Computed values

Q: What does DFT (PBE) give for Sr2TiSnO6 (space group C2/m, No. 12)?
A: The mass per unit volume is 5.617 g/cc, the ⟨d_NN⟩ is 2.103 Å, the lattice parameter a is 9.815 Å, the unit-cell edge length b is 5.674 Å, the cell length c is 5.704 Å and the β (conventional cell) is 125.4 deg.

Q: What does DFT (PBEsol) give for B2 RuTi (space group Pm-3m, No. 221)?
A: The mass per unit volume is 8.769 g/cc, the ⟨d_NN⟩ is 2.636 Å, the lattice parameter a is 3.044 Å and the average distance from the Ti site to its 8 nearest neighbors is 2.636 Å.
In the lab, it shows a = 3.067 Å (B2).

Q: What does DFT (PBEsol) give for CaAl2Si2 (space group P-3m1, No. 164)?
A: The mass per unit volume is 2.410 g/cc, the ⟨d_NN⟩ is 2.604 Å, the lattice parameter a is 4.134 Å, the cell length c is 6.994 Å and the average distance from the Ca site to its 6 nearest neighbors is 3.005 Å.
In experiments on it, a = 4.137, c = 7.131 Å (trigonal CaAl2Si2-type, 298 K, single crystal X-ray diffraction).

Q: What does DFT (PBEsol) give for Pt4GeSi3 (space group Pm, No. 6)?
A: The mass per unit volume is 12.78 g/cc, the ⟨d_NN⟩ is 2.431 Å, the lattice parameter a is 5.628 Å, the unit-cell edge length b is 3.623 Å, the cell length c is 5.971 Å and the β (conventional cell) is 90.17 deg.

Task: estimate the DFT (PBE) result for CdS (space group R3m, No. 160).
Answer: mass per unit volume 4.595 g/cc, ⟨d_NN⟩ 2.568 Å, lattice parameter a 4.198 Å, cell length c 71.84 Å and average distance from the Cd site to its 4 nearest neighbors 2.569 Å
When CdS (phase not stated) is measured, the density is 4.82 g/cm³ (single crystal, hexagonal, class 6mm).

Q: What does PBE+D3(BJ) give for Tl2SbBi (space group P4/mmm) (at 6 GPa)?
A: The mass per unit volume is 11.57 g/cc, the ⟨d_NN⟩ is 3.246 Å and the average distance from the Tl site to its 12 nearest neighbors is 3.354 Å.

Task: estimate the DFT (PBEsol) result for BaMgF4 (space group R-3m, No. 166).
Answer: mass per unit volume 4.461 g/cc, ⟨d_NN⟩ 2.221 Å, lattice parameter a 4.081 Å, cell length c 18.40 Å and average distance from the Mg site to its 8 nearest neighbors 2.297 Å
Experimentally, BaMgF4 (orthorhombic, Cmc21) has a density of 4.539 g/cm³ (293 K, X-ray density).

Q: What does DFT (LDA) give for GaInN2 (space group Pmn2_1, No. 31) (ordering with Pm symmetry, 50% of pairs unlike)?
A: The mass per unit volume is 6.806 g/cc and the ⟨d_NN⟩ is 1.974 Å.